Computed values

| formula | symmetry | system | method | remark | result | lab value |
|---|---|---|---|---|---|---|
| Sr6Co5O15 | R32 | - | r²SCAN | - | average volume per atom 12.3 Å^3/atom | volume 12.74 Å³/atom (diffraction) |
| Ca3MoO6 | P21/c | (001) surface, against: SiC | band alignment (HSE06, as a correction to r2SCAN) | from the mean of two faces 0.9 eV apart; about 0.8 eV more on a face of like energy | Ev(cubic SiC) − Ev at the HSE06 level -0.07 eV; minimum band offset relative to cubic SiC at the most stable surface (HSE06) -0.07 eV | - |
| Sn2SeS | Pmc21 | - | r2SCAN+rVV10 | - | average volume per atom 25.9 Å^3/atom | - |
| orthorhombic SrPbO3 | Pnma | (001) surface | r²SCAN | - | surface energy σ 1.01 J/m^2 | - |
| hexagonal GeN₂Sc₃ | P6₃/mmc | - | HSE06 | - | density 4.69 g/cc; E_hull (compound itself excluded from the hull) 48 meV per atom | - |
| triclinic Hg₈OS₁₅Sr₈ | P1 | - | HSEsol | - | enthalpy of formation -1.29 eV per atom | - |
| tetragonal intermetallic ScRhAl₅ | P4/mmm | C interstitial (Cᵢ) | r²SCAN | - | E_bind (single C interstitial) -0.66 eV; relaxation volume of one C interstitial 6.2 Å³; change in total magnetic moment of the cell on adding one C atom 0.00 μ_B | - |
| tetragonal Nb₃Sb₂Te₅ | P4₂/mnm | - | r²SCAN | - | average volume per atom 24.2 Å^3/atom | - |
| monoclinic O₁₄PtSi₂Sr₈ | C2 | - | HSE06 with spin-orbit coupling where it matters, at 300 K | - | density of states effective mass for electrons mde with the HSE06 hybrid functional 6.04 m₀ | - |
| cubic ordered Ga₀.₂₅Al₀.₇₅P | P-43m | Al-site Cr (Cr_Al) | r2SCAN, against HSE06's band edges | - | donor ionisation energy (EC − ED) 1.53 eV; acceptor level position above Ev 1.57 eV; energy separation between the deepest defect level and the nearest band edge 0.79 eV | - |
| tetragonal BeCdSn₂P₄ (beryllium cadmium tin phosphide) | I-4 | (1 1 0) slab | r²SCAN | - | surface energy σ 0.81 J/m^2 | - |
| monoclinic titanium(IV) nitrate | P2₁/c | - | HSE06 | - | computed band-gap energy 4.69 eV | - |